Calculated properties

Rb₂TaNbO₆ (space group R3m, rhombohedral) | DFT-PBEsol | bulk elastic modulus: 124 GPa
RbSrMg₄ (space group F-43m, cubic) | DFT-HSE06 (remark: doubtful) | DOS near EF (about ±0.2 eV): 0.731 states/eV per atom
Cs₂OsO₂F₄ (space group C2/m, monoclinic), -2.4% uniaxial deformation along [001] | DD-r2SCANH | calculated minimum direct band gap: 5.586 eV
LaAu₃B (space group Pm-3m, cubic) | DFT-r2SCAN | mean atomic volume: 19.2 Å^3/atom
SrAsPN₄ (space group Cc, monoclinic) | DFT-PBEsol (remark: without LO-TO splitting) | ω_max(Γ): 1017 cm-1
HfSiC2 (space group Pmc21), -2.4% biaxial strain in the (001) plane | BLYP | calculated minimum direct band gap: 0.497 eV
HfZr₂MoN₄ (space group P3m1, trigonal) | r2SCAN+SOC | mean atomic volume: 11.4 Å^3/atom
AgCdAsO4 (space group I-4) | DFT-PBEsol | formation enthalpy: -0.91 eV per atom
GaB₃Sb₂As₂ (space group Cm, monoclinic) | LC-ωPBE | calculated minimum direct band gap: 5.532 eV
ZnGa₂SnN₄ (space group I-42m, tetragonal) | DFT-PBEsol | direction-averaged hole mass mh (harmonic mean): 0.219 m_0 | arithmetic mean of the Voigt and Reuss shear moduli: 83.44 GPa | E_Hill: 214.7 GPa | elastic stiffness c11: 226.0 GPa | elastic stiffness c12: 135.7 GPa
KTl₃F₄ (space group Pm, monoclinic) | DFT-PBEsol | εs: 23.4
FrTlInCl3 (space group Cmmm) | PET-MAD-S 1.6 (machine-learned potential) | highest zone-center phonon frequency of the computed cell: 141.4 cm-1
Cd₂Hg₂SeTe₃ (space group Pmm2, orthorhombic) | DFT-PBEsol | lowest zone-center optical phonon frequency (negative if imaginary): 23.24 cm-1 | lattice thermal conductivity (κxx + κyy + κzz)/3 at 300 K: 1.477 W/mK | directionally averaged lattice thermal conductivity at 300 K without isotope scattering: 1.482 W/mK
IrSb₂ (space group Fm-3m, cubic) | MS0 | DOS near EF (about ±0.2 eV): 0.454 states/eV per atom | Fermi velocity averaged over the Fermi surface: 7.167 10⁵ m/s
Mg3BN3 (space group P4/mmm), +3% biaxial strain in the (001) plane, other dimensions held | PET-OMat-S (machine-learned potential) | lowest zone-center optical phonon frequency (negative if imaginary): 153.2 cm-1
TaNSe (space group R-3m, rhombohedral) | vdW-DF-cx (remark: doubtful: the gap is so narrow that the bands may be crossed or inverted) | calculated energy gap: 0.05 eV
Y₄N₃ (space group I4/mmm, tetragonal) | DFT-PBEsol | e-ph resistivity at 300 K (I ∥ ab): 20.32 uOhm cm | ρc (phonon-limited, 300 K): 34.94 uOhm cm | e-ph coupling constant: 0.298 | electron mean free path at 300 K: 8.676 nm
ZrTiNb2N4 (space group Pmmm) | DFT-PBEsol | formation enthalpy: -1.53 eV per atom
ordered Mg₀.₇₅Cd₀.₂₅S (space group R-3m, rhombohedral) | DFT-PBEsol | formation enthalpy: -1.25 eV per atom
SrPt₃Tl₂ (space group P6/mmm, hexagonal) | DFT-HSE06 | lowest zone-center optical phonon frequency (negative if imaginary): -55.54 cm-1
CsNbO₃ (space group R3m, rhombohedral) | HSE12 (remark: doubtful) | direction-averaged hole mass mh (harmonic mean): 3.067 m_0
GaIn₄P₂As₃ (space group I-4m2, tetragonal) | DFT (LDA) (remark: without LO-TO splitting) | ω_max(Γ): 327 cm-1
Ba₂P₂O₇ (space group C2/m, monoclinic) | MACE-MPA-0+D3(BJ) (machine-learned potential) | formation enthalpy: -2.91 eV per atom
1T-PdSe2 (space group P-3m1) | r2SCAN+D3(BJ) | mean atomic volume: 19.7 Å^3/atom [experiment: PdSe2 (Pbca): volume = 21.20 Å³/atom (diffraction)]
MgZn2S2Te (space group Imm2), -0.8% uniaxial strain along [100] | PET-OMAD-S (machine-learned potential) | lattice thermal conductivity (κxx + κyy + κzz)/3 at 300 K: 8.552 W/mK | directionally averaged lattice thermal conductivity at 300 K without isotope scattering: 8.892 W/mK
InGa₄AlSb₆ (space group P3m1, trigonal), -3% uniaxial deformation along [11-20] | DFT-PBEsol | calculated energy gap: 0.00 eV
MgZnSSe (space group Pmm2, orthorhombic), biaxial ε∥ = +1%, (001) plane | LAK | energy relative to the unstrained structure: 1.000 meV per atom | ⟨σ∥⟩ (tension positive): 0.780 GPa
B3P2Sb (space group P-4m2) | DFT-HSE06 | formation enthalpy: -0.10 eV per atom
Pb₆S₅Te (space group C2/m, monoclinic) | evGW@r2SCAN | calculated minimum direct band gap: 0.763 eV
MgCdZn₃SSe₄ (space group Cm, monoclinic) | CAM-B3LYP | calculated energy gap: 5.01 eV
Zn₄Se₂STe (space group Cm, monoclinic) | Stillinger-Weber (force field) | arithmetic mean of the Voigt and Reuss shear moduli: 34.10 GPa | E_Hill: 89.51 GPa | highest zone-center phonon frequency of the computed cell: 414.8 cm-1 | E_mix (ref. Zn₄S₃Te and Zn₄Se₃Te, both Cm): 4.823 meV per atom | νH: 0.313 | polycrystalline longitudinal sound velocity: 4.955 km s⁻¹
ScNbO4 (space group Cmc21), +2.4% biaxial strain in the (001) plane, other dimensions held | DFT-PBEsol | energy relative to the unstrained structure: 13.84 meV per atom | ⟨σ∥⟩ (tension positive): 6.992 GPa